First-principles data

Task: estimate the HSE06 result for La$_2$PtGa (Amm2, no. 38).
Answer: computed band gap 0.00 eV

Q: What does PBEsol give for BaPbBO$_3$Br (P3, no. 143) (-1.2% (0001) biaxial strain)?
A: The computed band gap is 3.93 eV.

Task: estimate the PBE0-1/3 result for Sr$_2$MgWO$_6$ (P$\bar{1}$, no. 2).
Answer: computed band gap 5.99 eV
In experiments on Sr2MgWO6 (I4/m), the optical gap is 3.6 eV (at room temperature, from the onset of optical absorption).

Q: What does HISS+SOC give for Rb$_2$InLaI$_6$ (R3, no. 146) (pressurized to 1 GPa)?
A: The computed band gap is 3.27 eV.

Task: estimate the WC result for Ca$_2$SbF (Pmmn, no. 59).
Answer: computed band gap 0.91 eV

Task: estimate the r²SCAN result for Ag$_3$AlGa$_2$O$_6$ (C2/m, no. 12) (-1% strain applied along the [001] axis).
Answer: computed band gap 1.41 eV

Q: What does r²SCAN give for NaGeO$_6$I (P312, no. 149) (-3% (0001) biaxial strain)?
A: The computed band gap is 3.86 eV.

Q: What does r²SCAN give for Be2Hg5Te7 (R3m)?
A: The computed band gap is 0.00 eV.

Task: estimate the WC result for AgCd$_2$GaS$_4$ (I$\bar{4}$2m, no. 121).
Answer: computed band gap 0.86 eV
As measured, AgCd2GaS4 (Pmn21) has a band gap of 2.15 eV (300 K).

Task: estimate the DD-r2SCANH result for ordered Mg$_{0.5}$Cd$_{0.5}$GeAs$_2$ (I$\bar{4}$, no. 82) (pressurized to 3 GPa).
Answer: computed band gap 1.40 eV

Task: estimate the HSEsol result for Ag$_2$Sb (Fm$\bar{3}$m, no. 225).
Answer: computed band gap 0.00 eV

Task: estimate the r2SCANh result for ordered Sc$_{0.25}$Al$_{0.75}$N (Pm, no. 6).
Answer: computed band gap 4.88 eV

Task: estimate the TASK result for ordered CdS$_{0.25}$Se$_{0.5}$Te$_{0.25}$ (P2/m, no. 10).
Answer: computed band gap 0.00 eV

Q: What does HSE06 give for CaCdVO4 (Cm)?
A: The computed band gap is 2.98 eV.

Q: What does HSE06 give for W3Te4 (P63/m) (on the lattice of Nb3Te4)?
A: The computed band gap is 0.00 eV.

Task: estimate the HSE06+D3(BJ) result for ordered W$_{0.5}$Mo$_{0.5}$S$_{1.5}$Se$_{0.5}$ (Cm, no. 8).
Answer: computed band gap 1.27 eV

Task: estimate the rev-vdW-DF2 result for Ta$_3$Al$_5$ (Pmmm, no. 47).
Answer: computed band gap 0.00 eV

Q: What does TPSS give for CaPtAl$_3$ (I4mm, no. 107)?
A: The computed band gap is 0.00 eV.

Task: estimate the HSE06 result for Y$_3$As$_2$Bi (P$\bar{3}$m1, no. 164) (+1.6% (0001) biaxial strain).
Answer: computed band gap 0.00 eV

Q: What does PBEsol+SOC give for MgRuAl (Pmmm, no. 47)?
A: The computed band gap is 0.00 eV.

Task: estimate the DD-r2SCANH result for ZnTe (F-43m).
Answer: computed band gap 2.38 eV
In the lab, it shows a band gap of 2.39 eV (2 K).

Q: What does HSE06 give for rhombohedral BN (pressurized to 1.5 GPa)?
A: The computed band gap is 5.30 eV.
Experimentally, BN (3-layer polytype, R3m) at ambient pressure has an optical gap of 5.95 eV (8 K, micro-photoluminescence).

Task: estimate the r²SCAN result for CoCuAl$_2$ (P4/mmm, no. 123).
Answer: computed band gap 0.00 eV

Task: estimate the rev-vdW-DF2 result for SnPb$_3$F$_4$Br$_4$ (Cm, no. 8) (+0.8% strain applied along the [010] axis).
Answer: computed band gap 2.49 eV

Task: estimate the PBEsol result for Nb$_3$Cu$_2$Al (P4/mmm, no. 123).
Answer: computed band gap 0.00 eV

Task: estimate the PBEsol result for Ta7In (Fm-3m).
Answer: computed band gap 0.00 eV

Q: What does evGW0@r2SCAN give for Na$_2$SrSbF (P4/mmm, no. 123) (keeping the Na$_2$SrBiF lattice)?
A: The computed band gap is 2.14 eV.

Task: estimate the HSE06 result for GaGe$_2$SbSe$_5$ (P3m1, no. 156).
Answer: computed band gap 0.00 eV

Q: What does r²SCAN give for ZnAl$_4$Si (I4$_1$/amd, no. 141)?
A: The computed band gap is 0.00 eV.

Task: estimate the HSE06 result for Cd4HgTe5 (R3m) (+1.5% shear strain between [11-20] and [0001]).
Answer: computed band gap 0.97 eV
In experiments on unstrained Cd4HgTe5 (alloy, F-43m), the band gap is 1.05 eV (300 K, optical transmission).

Q: What does SG4 give for CaYPt$_2$ (P4/mmm, no. 123)?
A: The computed band gap is 0.00 eV.

Task: estimate the r2SCANh result for GeSn3O8 (Pmmm) (on the lattice of HfSn3O8).
Answer: computed band gap 1.69 eV